At the PBEsol level, trigonal Cs$_3$Sb$_2$Cl$_9$ (P$\bar{3}$m1) shows a computed minimum direct band gap of 2.229 eV. Experimentally, Cs3Sb2Cl9 (orthorhombic beta phase, Pnma) has an optical gap of 2.86 eV (UV-vis absorption).
At the r²SCAN+SOC level, Al2 In1 Mg1 Sr2 (Cm) shows an electronic density of states near the Fermi level (within about 0.4 eV) of 0.419 states/eV per atom.
At the r2SCAN level, Cd2 Cu1 Ga1 O4 (I$\bar{4}$2m) shows a heat of formation of -1.26 eV/atom.
At the MS-B86bl level, Ga1 In1 O4 Zn1 (R3m) shows a computed minimum direct band gap of 1.446 eV. In experiments on Ga1 In1 O4 Zn1 (R-3m), the band gap is 3.27 eV (powder, optical gap).
At the r2SCAN level, ilmenite-type LiNbO$_3$ (R$\bar{3}$) shows an atomic volume of 11.1 Å³/atom. Experimentally, LiNbO3 (R-3) has a volume of 11.26 Å³/atom (diffraction).
According to HSE06, rock-salt CaO (Fm-3m) (+1.6% biaxial strain in the (111) plane) has a computed minimum direct band gap of 5.637 eV. In the lab, unstrained CaO (NaCl type, Fm-3m) shows a smallest direct gap of 6.88 eV (single crystal, 2 K, direct gap at X point).
According to LAK, Al4 Sc1 Ta1 (F$\bar{4}$3m) has an atomic volume of 16.8 Å³/atom.
According to WC, ordered In$_{0.75}$Ga$_{0.25}$P (P3m1) (remark: doubtful: it includes the strain energy of another functional's geometry) has a heat of formation of -0.24 eV/atom.